DFT results

With PBEsol+SOC, we obtain for Nb3Co2In3 (space group P-62m) a magnetic moment per atom of 0.25 μ_B/atom.

With r2SCAN, we obtain for Ni5Pb intermetallic (space group Cmmm) a magnetic moment per atom of 0.36 μ_B/atom.

With HSE06, we obtain for the dysprosium ruthenium silicide DyRuSi3 (space group I4mm) a magnetic moment per atom of 1.01 μ_B/atom.

With PBEsol+SOC, we obtain for Mn4Al3Si (space group P4/mmm) (+1.5% biaxial strain in the (001) plane) a magnetic moment per atom of 0.77 μ_B/atom.

With PBEsol, we obtain for Cu1 I1 O6 Sr1 (space group P312) (remark: doubtful: two programs disagree under PBEsol) a magnetic moment per atom of 0.22 μ_B/atom.

With r2SCAN+SOC, we obtain for the iron cobalt silicide FeCoSi2 (space group P4/mmm) a magnetic moment per atom of 0.29 μ_B/atom.

Calculations on CoCuCrS4 (space group P222) with HSE06 (remark: doubtful) yield a magnetic moment per atom of 0.29 μ_B/atom.

With TM, we obtain for C38-type manganese aluminum germanide a magnetic moment per atom of 0.70 μ_B/atom. Experimentally, it has a net moment of 0.567 μB/atom (extrapolated to 0 K, by magnetisation measurements, on a single crystal).

Calculations on the iron cobalt boride Fe3CoB2 (space group Fmm2) with r2SCAN yield a magnetic moment per atom of 1.40 μ_B/atom.

Calculations on TiW2Mo2C5 (space group P3m1) with PBEsol yield a magnetic moment per atom of 0.06 μ_B/atom.

With HSE06, we obtain for the francium manganese bromide FrMnBr3 (space group P63/mmc) (remark: not the ground state) a magnetic moment per atom of 1.00 μ_B/atom.

With AM05, we obtain for Fe2Pd4CuPt intermetallic (space group Cmmm) (external pressure of 4 GPa) a magnetic moment per atom of 0.95 μ_B/atom.

With PBEsol, we obtain for Hf2Co4AgAu (space group I4/mmm) a magnetic moment per atom of 0.20 μ_B/atom.

With HSE03, we obtain for TiAg intermetallic (space group Pmma) (-2.4% isotropic strain within the (010) plane) a magnetic moment per atom of 0.75 μ_B/atom.

Calculations on MnInAl intermetallic (space group P42/mmc) with AM05 (remark: not the ground state) yield a magnetic moment per atom of 0.51 μ_B/atom.

With r2SCAN+SOC, we obtain for tau-manganese aluminum (space group P4/mmm) (-2.4% isotropic strain within the (110) plane) a magnetic moment per atom of 1.32 μ_B/atom.

Calculations on Mn3Ga2Al (space group Cmmm) (+4.5% shear strain between [010] and [001]) with r2SCAN+rVV10 yield a magnetic moment per atom of 1.38 μ_B/atom.

Calculations on CoNiMn2 intermetallic (space group P4/mmm) with PBEsol yield a magnetic moment per atom of 2.16 μ_B/atom.

Calculations on MnAgF6 (space group R-3) with r2SCAN yield a magnetic moment per atom of 0.50 μ_B/atom.

With r2SCAN+rVV10, we obtain for the yttrium copper manganese germanide YCuMnGe2 (space group I-4m2) (+0.75% uniaxial deformation along [110]) a magnetic moment per atom of 0.74 μ_B/atom.

Calculations on the barium ruthenium fluoride BaRuF6 (space group R-3m) with PBEsol yield a magnetic moment per atom of 0.25 μ_B/atom.

With HSE06, we obtain for iron tetranitride (space group P-1) (-3% isotropic strain within the (001) plane) a magnetic moment per atom of 0.00 μ_B/atom.

Calculations on Ni3Pd intermetallic (space group Pm-3m) (in the Ni3Fe lattice) with LAK yield a magnetic moment per atom of 0.72 μ_B/atom. Experimentally, unstrained Ni0.75Pd0.25 (alloy, Fm-3m) has a saturation moment per atom of 0.59 μB.

Calculations on the manganese cobalt arsenide MnCo5As (space group P4/mmm) with PBEsol (remark: doubtful: the cells may be in different spin or electronic states, so their differences needn't come from the stated change) yield a magnetic moment per atom of 0.07 μ_B/atom.